First-principles data

Calculations on Li$_{4}$CaMgSi$_{2}$ (R3m) with DFT-PBEsol yield a theoretical electronic band gap of 0.00 eV.
Calculations on Si8GeC5Sn2 (P3m1) with DFT (LDA) yield a theoretical electronic band gap of 0.00 eV.
With RPBE, we obtain for Cs2CdHgCl6 (Fm-3m) a theoretical electronic band gap of 0.85 eV.
Calculations on ZB InP with DFT-HSE06 yield a theoretical electronic band gap of 1.38 eV. As measured, it has a band gap of 1.35 eV (sphalerite, at Γ).
Calculations on a (001)-oriented film of InI (about 12 Å thick, with K for the outermost In) with HSEsol yield a theoretical electronic band gap of 2.58 eV.
With DFT-PBEsol, we obtain for the (10-10) surface of CrF3 (R-3c) (4.3 Å film) a theoretical electronic band gap of 1.04 eV.
Calculations on the (110) surface of chalcopyrite CdSnAs2 (I-42d) (8.7 Å film) with DFT-PBEsol yield a theoretical electronic band gap of 0.58 eV. Experimentally, bulk CdSnAs2 (chalcopyrite, I-42d) has a band gap of 0.26 eV (0 K).
With HSE06@PBE, we obtain for B3AlN4 (P3m1) a theoretical electronic band gap of 4.96 eV.
With DFT-PBE, we obtain for RbNiFeAs$_{2}$ (I$\bar{4}$m2) a theoretical electronic band gap of 0.00 eV.
With PBE0, we obtain for tetragonal double perovskite Sr$_{2}$GaSbO$_{6}$ (1 0 0) (11.0 Å film) a theoretical electronic band gap of 3.32 eV. As measured, bulk Sr2GaSbO6 (I4/m) has a band gap of 3.52 eV (powder, 295 K, diffuse reflectance).
Calculations on AlBSb$_{2}$ (11$\bar{2}$0) (R3m) (8.0 Å film) with r2SCAN+rVV10 yield a theoretical electronic band gap of 0.58 eV.
With HSE06@PBE, we obtain for GaAlN$_{2}$ (1 1 0) (P4/mmm) (16.6 Å film) a theoretical electronic band gap of 2.00 eV.
With DFT-PBE, we obtain for a (1 0 0) slab of stishovite (SiO$_{2}$) (12.7 Å film) a theoretical electronic band gap of 4.55 eV. Measurements on bulk SiO2 (P42/mnm) find an optical gap of 8.75 eV (single crystal, 290 K, optical absorption threshold).
Calculations on HfO$_{2}$ (1 0 0) (Pca2$_{1}$) (10.4 Å film) with HSE06@PBE (remark: doubtful: a label or description may not fit the structure that was computed) yield a theoretical electronic band gap of 5.98 eV. Measurements on bulk HfO2 (amorphous) find a band gap of 5.7 eV (electron energy loss spectroscopy).
Calculations on a 2D form of PbSe (Cmcm) (2 layers) with HSE06@PBE yield a theoretical electronic band gap of 1.56 eV. Experimentally, bulk PbSe (halite, Fm-3m) has a band gap of 0.26 eV (298 K).
Calculations on HfTiZr$_{2}$Nb$_{2}$N$_{6}$ (Amm2) with DFT-PBEsol yield a theoretical electronic band gap of 0.00 eV.